monoclinic BaSrAu2Sn [C2] by LDA (remark: doubtful: it includes the strain energy of another functional's geometry) → energy relative to the composition-weighted average of Ba2Au2Sn and Sr2Au2Sn in their Immm forms 9.670 meV per atom
monoclinic Co2Pd2Ni5 [C2/m] by EAM (force field) → bulk elastic modulus 162 GPa
cubic YbPb3 [Pm-3m], (111) slab, film 5.6 angstroms in thickness by r2SCAN+SOC → vacuum work function 3.49 eV
hexagonal Sc2AlN [P6_3/mmc], In substitutional on Al (In_{Al}), on 1 of 8 sublattice sites by TASK → density of states within about 0.4 eV of the Fermi energy 0.448 states/eV per atom
trigonal AgInSe2 [P3m1], (11-20) slab, film 8.6 angstroms in thickness by r2SCAN → EA 4.64 eV
tetragonal CaCuPtGe2 [I-4m2] by r2SCAN → density of states within about 0.4 eV of the Fermi energy 0.420 states/eV per atom
ZrGeO4 [P21/c] by PBEsol → orientationally averaged effective hole mass (harmonic average) 1.897 m0
La2PdO2 [I4/mmm], (101) surface, 11.3 Å film by HSE06 → EA 1.97 eV
hexagonal Ti2Ta [P6/mmm], (10-11) slab, film 9.1 angstroms in thickness by HSEsol (remark: doubtful: it includes the strain energy of another functional's geometry) → surface energy per unit area 2.55 J m⁻²
hexagonal Sc4C2SSe [P-6m2], N substitutional on C (N_{C}), on 1 of 8 sublattice sites by r2SCAN → unit-cell edge length a 3.468 Å, length of lattice vector c 12.07 Å, average distance from the impurity site to the 6 nearest atoms 2.344 Å, per-atom volume change ΔV/V0 -0.872 %
Hf2Pt3Pd, (110) film, thickness: approx. 7 Å by LDA → density of states within about 0.2 eV of the Fermi energy 0.477 states/eV per atom
InGa5Al2N8 [P-4m2] by TASK → theoretical max. energy gap near EF 2.935 eV, theoretical HOMO-LUMO energy gap ΔEHL 2.935 eV
trigonal Nb3V8Al [P3m1], neutral Al antisite on the Nb site (Al_{Nb}) (next to 1 Al, 3 Nb and 12 V), 36-atom cell, μi = μi(pure element) by PBEsol → ΔEf 0.40 eV
monoclinic Sr2GeO4 [P2_1/c] by MACE-MPA-0 (machine-learned potential) → E_f -2.67 eV/atom
hexagonal Mg4IrPdGe2 [P-6m2] by PBEsol+SOC → density of states within about 0.4 eV of the Fermi energy 0.201 states/eV per atom
rhombohedral CaZrP2 [R3m], (11-20) slab, film 5.7 angstroms in thickness by LDA → ionization energy 4.26 eV
monoclinic CsLiTeBr2Cl4 [C2] by PBEsol → shear modulus (VRH average) 4.18 GPa, Young's modulus (Voigt–Reuss–Hill average) 11.28 GPa, ω_max(Γ) of the simulation cell 306.2 cm^-1, energy relative to the composition-weighted average of CsLiTeCl6 and CsLiTeBr6 in their P312 forms -1.842 meV per atom, Poisson's ratio from the Hill-averaged bulk and shear moduli 0.350, longitudinal wave speed cL in a polycrystal 2.410 km s⁻¹
Mg9LaY2 [R-3m], Ba substituting for La, 1 in 4 by AM05 (remark: doubtful: it includes the strain energy of another functional's geometry) → ΔE_sub -0.08 eV
rhombohedral GeP [R-3m], sheet, 3-layer stack by r2SCAN+D3(BJ) → theoretical E_gap 0.40 eV [experimental value: bulk GeP (C2/m): band gap 0.9 eV]
orthorhombic NbPt3 [Pmmn], Au substitutional on Pt (Au_{Pt}) (site 2 of 2), on 1 of 24 sublattice sites by r2SCAN+SOC → density of states within about 0.4 eV of the Fermi energy 0.542 states/eV per atom
Sc2Rh4ZnAgB [I4mm] by HISS → density of states within about 0.4 eV of the Fermi energy 0.155 states/eV per atom, shear modulus (VRH average) 57.41 GPa, Young's modulus (Voigt–Reuss–Hill average) 154.6 GPa, ω_max(Γ) of the simulation cell 610.6 cm^-1, energy relative to the composition-weighted average of Sc2Rh4Zn2B and Sc2Rh4Ag2B in their I4/mmm forms -11.62 meV per atom, Poisson's ratio from the Hill-averaged bulk and shear moduli 0.347
trigonal HfTi2MoN4 [P-3m1], neutral Hf antisite on the Ti site (Hf_{Ti}), supercell of 32 atoms by HSE06 → density of states within about 0.4 eV of the Fermi energy 0.320 states/eV per atom
α-PbO2-type GeO2 [Pbcn] by PBEsol0 → theoretical E_gap 4.60 eV [experimental value: GeO2 (rutile, P42/mnm): band gap 4.68 eV (10 K, optical absorption)]
YNi2In [P63/mmc] by HSE12s → theoretical E_gap 0.00 eV
Mg3BN3 [P4/mmm], (110) surface, 4.4 Å film by LDA (remark: doubtful: it includes the strain energy of another functional's geometry) → surface energy per unit area 0.96 J m⁻²
GaAl3N2Sb2 [Cmm2] by PBEsol → unit-cell edge length a 6.252 Å, b-axis length 8.304 Å, length of lattice vector c 5.772 Å, volumetric mass density 4.679 g/cm³, average nearest-neighbor distance 2.157 Å, mean separation ⟨d⟩ between antimony and its 5 closest neighbors 2.823 Å
tetragonal CoNiCu3Al5 [P4mm], Zn substitutional on Al (Zn_{Al}) (site 5 of 5), on 1 of 20 sublattice sites by r2SCAN+rVV10 (remark: doubtful: it includes the strain energy of another functional's geometry) → ΔE_sub 0.42 eV
tetragonal Pt5Ni4Cu [P4/mmm] by PBEsol → density of states within about 0.4 eV of the Fermi energy 1.376 states/eV per atom, spin polarization around the Fermi energy -31.28 %, maximum local spin moment 0.739 μB
trigonal SrMnTeO6 [P312] by HSE06 → unit-cell edge length a 5.065 Å, length of lattice vector c 5.427 Å, volumetric mass density 5.042 g/cm³, average nearest-neighbor distance 1.970 Å, minimum interatomic distance 1.896 Å
rhombohedral BeCd3TeSe3 [R3m] by PBEsol (remark: doubtful) → ε∞ (isotropic average) 7.885, orientationally averaged refractive index in the long-wavelength limit 2.808
trigonal Mg2Y3In [P-3m1], (11-20) slab, film 10.6 angstroms in thickness by rev-vdW-DF2 → density of states within about 0.2 eV of the Fermi energy 1.173 states/eV per atom
rhombohedral GeSi13 [R3], Al substitutional on Si (Al_{Si}) (site 2 of 5), on 1 of 39 sublattice sites by OFR2 → theoretical max. energy gap near EF 0.582 eV, theoretical HOMO-LUMO energy gap ΔEHL 0.000 eV